Calculated properties

[HISS] ZnCd₂Al₂S₆ (P1, #1): theoretical smallest direct gap = 3.823 eV
[r2SCAN+rVV10] CrSi₂ (chromium disilicide) (Fddd, #70), (001)-plane biaxial strain: +1%: theoretical smallest direct gap = 0.600 eV; vs measured: unstrained CrSi2 (P6222): smallest direct gap 0.67 eV (optical absorption)
[DD-r2SCANH] w-BN (P63mc), +2.25% shear strain between [11-20] and [1-100]: theoretical band gap = 7.33 eV; vs measured: unstrained BN (phase not stated): band gap 6.0 eV (indirect)
[PET-OMAD-S (machine-learned potential)] VAgGa₂ (P4/mmm, #123): bulk modulus = 115 GPa
[DFT-LDA] Hf₂ZrGa₃Al₆ (Fmmm, #69) (remark: doubtful: it includes the strain energy of another functional's geometry): energy of formation = -0.48 eV/atom
[PET-MAD-S 1.6 (machine-learned potential)] BaSiF₆ (barium silicofluoride) (R3̄m, #166): volume = 13.1 Å³/atom; vs measured: volume 13.08 Å³/atom (diffraction)
[r2SCAN meta-GGA] Hg4CdSe2Te3 (Imm2), +1% biaxial strain in the (010) plane, other dimensions held: mean distance to the nearest neighbour = 2.781 Å, shortest distance from Hg to its first shell of neighbours = 2.717 Å, longest distance from Hg to its first shell of neighbours = 2.853 Å
[DFT-LDA] CrMn₂Ni (P4/mmm, #123), uniaxial strain ε = +0.75% along [100] (remark: doubtful): theoretical band gap = 0.00 eV
[r2SCAN meta-GGA] Al2WMo (P4mm): resistivity times mean free path, ρλ (in the basal plane) = 11.38 10⁻¹⁶ Ω m², resistivity times mean free path, ρλ (along c) = 26.78 10⁻¹⁶ Ω m²
[DFT (PBEsol)] ordered SnS₀.₂₅Se₀.₂₅Te₀.₅ (R3m, #160), (112̄0)-plane biaxial strain: +2.4% (remark: doubtful: the cells may differ in a second way, such as a distortion that only some of them made, so their differences needn't come from the stated change; without LO-TO splitting): top optical phonon = 190 cm-1
[DFT (PBEsol)] BaNb₂O₆ (barium metaniobate) (C2/m, #12), uniaxial strain ε = -0.8% along [001] (remark: without LO-TO splitting): top optical phonon = 837 cm-1
[r2SCAN+D4] LiIn₂AsTe₂ (I4̄m2, #119) (remark: doubtful): mean electronic relative permittivity = 8.020, long-wavelength refractive index (mean over directions) = 2.832
[HSE06+D3(BJ)] Sb₄Se₃ (R3̄m, #166), [11̄00] axis strained by +2%, remaining dimensions unchanged: theoretical band gap = 0.00 eV
[DFT (PBEsol)] ordered Lu₂In₀.₅Ga₀.₅N₃ (P2/m, #10): elastic Debye temperature = 427.8 K
[DFT (PBEsol)] Cu₃Sn₄ (C2/m, #12): mean distance from the Cu site to its 8 nearest neighbours = 2.689 Å
[HSE06 hybrid DFT] SrMnSn (P4/nmm) (remark: not the ground state): net moment = 1.62 μB/atom